DFT-PBEsol run on In3GaP3As (Amm2), +3% biaxial strain in the (001) plane, other dimensions held (remark: doubtful: the gap is so narrow that the bands may be crossed or inverted) finished: computed band gap = 0.08 eV
DFT (LDA) run on Cd3SeSnTe3 (P4/mmm, #123) finished: density of states within about 0.2 eV of the Fermi level = 0.259 states/eV per atom
DFT-r2SCAN run on AuK3Se2 (R-3c, #167) finished: volume = 34.9 Å³/atom [measured: volume = 34.49 Å³/atom (diffraction)]
DFT-PBEsol run on As2SiZn (Pna21, #33) finished: formation energy = -0.16 eV/atom [measured: As2SiZn (I-42d): formation enthalpy = -92.9 kJ/mol]
DFT-HSE06 run on Ga2LaMn2 (I4/mmm, #139) (remark: not the ground state; without LO-TO splitting) finished: highest zone-center phonon = 203 cm-1
DFT-PBEsol run on InO (I4/mmm, #139) finished: volume = 18.0 Å³/atom
EV93 run on AlCaH6Na (F-43m, #216) finished: electron effective mass = 0.61 m_e
DFT-PBEsol run on AuCuAl2Te4 (I-42m) finished: lowest optical phonon at the zone centre (negative if imaginary) = 35.71 cm⁻¹